DFT results

Compound; Symmetry; System; lab value; Functional; Remark; Result
lead germanide (PbGe); Pmma; -; -; optB88-vdW; -; atomic volume 33.4 A^3/atom
CaPdCuGa2 intermetallic; I-4m2; -; -; PET-OMat-S (machine-learned potential); -; bulk elastic modulus 69 GPa
potassium gallium tin sulfide (KGaSnS4); I-4; -0.75% biaxial strain in the (001) plane; -; DFT-r2SCAN; -; "minimum optical phonon frequency ω_min at the Γ point (imaginary modes negative) 70.69 cm⁻¹; average high-frequency dielectric constant 4.408; n_∞ (orientational average) 2.099; Δn (n_e − n_o) -0.044"
Y6CrIn2N3; C2/m; -; -; PBEsol+SOC; -; "DOS near E_F (about ±0.4 eV) 0.613 states/eV per atom; largest local spin magnetic moment μ_spin 3.773 Bohr magnetons; largest single-atom μ_orb (magnitude) 0.021 Bohr magnetons"
MnFeInGa intermetallic; Pmmm; -3% biaxial strain in the (010) plane; -; DFT-HSE06; -; atomic volume 15.9 A^3/atom
niobium arsenide (NbAs); I4_1md; +1% biaxial strain in the (110) plane; -; DFT-PBEsol; -; "elastic strain energy 3.954 meV/atom; average in-plane normal stress (+ tensile, − compressive) 3.743 GPa"
barium aluminum silicide (BaAl3Si); I4mm; -; -; TM; -; atomic volume 21.6 A^3/atom
ordered CsNaCdTe1.5Se0.5; C2; -; -; PET-OMAD-S (machine-learned potential); without LO-TO splitting; maximum zone-center phonon frequency (no LO-TO splitting) 226 cm⁻¹
beryllium silver lead selenide (BeAg2PbSe4); I-4; -; -; PET-OMat-S (machine-learned potential); -; atomic volume 25.9 A^3/atom
ScCd2; P6/mmm; -; -; PET-MAD-S 1.6 (machine-learned potential); -; minimum optical phonon frequency ω_min at the Γ point (imaginary modes negative) 61.48 cm⁻¹
ordered ZnS0.25Se0.25Te0.5; Cm; -1.5% uniaxial strain along [010]; -; Stillinger-Weber (force field); without LO-TO splitting; maximum zone-center phonon frequency (no LO-TO splitting) 412 cm⁻¹
chromium phosphide (CrP); I4_1md; -; CrP (Pnma): volume 12.47 Å³/atom (diffraction); DFT-PBEsol; -; atomic volume 11.9 A^3/atom